Computed values

We ran r2SCAN+rVV10 on FeGeSi30 in P1 and found that its incompressibility is 98 GPa.
We ran HSE06+D3 on Ga2MgCs4As4 in I222 and found that its net magnetization is 0.0 μB per atom.
We ran r²SCAN on ZnBeP4 in Pbca and found that its net magnetization is 0.0 μB per atom.
We ran r2SCAN+rVV10 on In4BaCs2B4N4 in P-6m2 and found that its area-weighted mean surface energy from the Wulff construction is 0.27 J m-2, its fraction of the Wulff shape covered by the predominant {hkl} family is 83 %, its degree of flatness of the equilibrium particle shape is 9.43, its elongation of the equilibrium crystal habit is 1 and its particle sphericity from the Wulff construction is 0.46.
We ran r²SCAN on Sc2TaC2Br in P-3m1 and found that its crystal density is 7.09 g/cc, its decomposition energy (negative if stable) is 33 meV atom⁻¹, its E_coh is 6.48 eV atom⁻¹ and its density of states at the Fermi energy is 0.25 per eV per atom.
We ran r²SCAN on Sn7Mg2Te10(0001) in P-3m1 and found that its WF is 6.3 eV.
When Ta2LaCsO7 in Pmc2_1 is calculated with HSE, the net magnetization is 0.0 μB per atom.
When LaPd6ThSe4S4 in P2/m is calculated with r²SCAN, the average volume per atom is 21 A^3/atom.
We ran r²SCAN on Al3ScC3 in P6_3/mmc and found that its shear elastic modulus is 150 GPa and its Young modulus is 352 GPa.
We ran r2SCAN+rVV10 on Tl2Mg3Te4 in P-3m1 and found that its average volume per atom is 29 A^3/atom.
We ran r²SCAN on TaBe3N3(0001) in P6_3/mmc and found that its γ_surf is 1.1 J m-2.
We ran r²SCAN on TiAl3MgKSi2O12 in C2 and found that its shear elastic modulus is 40 GPa and its Young modulus is 101 GPa.
When Al5Ga4Sb9 in I-4m2 is calculated with r2SCAN+rVV10, the net magnetization is 0.0 μB per atom.
We ran r²SCAN on AlPtYO5 in Pbam and found that its formation energy from the elements is -2.5 eV atom⁻¹.
We ran r2SCAN+rVV10 on Al2InAgAs2S2 in P-4m2 and found that its crystal density is 4.41 g/cc, its decomposition energy (negative if stable) is 91 meV atom⁻¹ and its E_coh is 3.82 eV atom⁻¹.
When Ir6KGeAs3 in P-6m2 is calculated with r²SCAN, the net magnetization is 0.0 μB per atom.
When GdPd15SbSe31 in P1 is calculated with r2SCAN+rVV10 (remark: the magnetic order is undecided), the site magnetic moment (max.) is 7.00 μB, the saturation magnetic polarisation Js is 0.08 T and the lowest energy among non-FM spin configurations, referenced to FM is 0.0 meV per magnetic atom.
We ran HSE on In2Hg5S8 in I-4m2 and found that its calculated Eg (direct) is 1.37 eV and its calculated band gap with SOC is 1.34 eV.
When CoMnC(001) in P2_1/c is calculated with r²SCAN, the γ_surf is 1.6 J m-2.
When ordered CaCd0.75Zn0.25Hf2O6 in P-1 is calculated with r²SCAN, the incompressibility is 144 GPa.
We ran r2SCAN+rVV10 on In3Te2 in R-3m and found that its calculated energy band gap is 0.0 eV.
We ran r²SCAN on Mg3Zn16AlO(OH)20F19 in P1 and found that its crystal density is 4.37 g/cc.
When SnIrTi6O in Pmn2_1 is calculated with GGA-PBEsol, the crystal density is 7.66 g/cc, the decomposition energy (negative if stable) is 83 meV atom⁻¹ and the density of states at the Fermi energy is 0.88 per eV per atom.
We ran r2SCAN+rVV10 on InGa3N4 in Cm and found that its net magnetization is 0.0 μB per atom.
When NiCr2O7 in P21 is calculated with r2SCAN+U, the shear elastic modulus is 22 GPa and the Young modulus is 55 GPa.
When SnPd2HfSc2 in I4_1/amd is calculated with r²SCAN, the average volume per atom is 20 A^3/atom.
When Ni6Fe5Ca4 in P-62m is calculated with r²SCAN, the formation energy from the elements is 0.0 eV atom⁻¹.
We ran r2SCAN+rVV10, without spin-orbit coupling, averaged at 300 K, over all directions on BaPbS2 in P21/c and found that its mean hole effective mass mh* is 0.50 m_0.
When Mg4PoSe3 in Pmn2_1 is calculated with r2SCAN+rVV10, the lowest energy change on exchanging the positions of two dissimilar atoms is 5.40 eV.
We ran HSE on AuCaH in Cmcm and found that its calculated energy band gap is 0.0 eV.
As measured, NbSnS2 (P63/mmc) has a volume of 20.78 Å³/atom (diffraction). We ran r2SCAN+rVV10 on NbSnS2 in R-3m and found that its average volume per atom is 21 A^3/atom.
We ran r²SCAN on Co2W5Sc4Li2Na in P4/mmm (remark: the magnetic order is undecided) and found that its net magnetization is 0.0 μB per atom.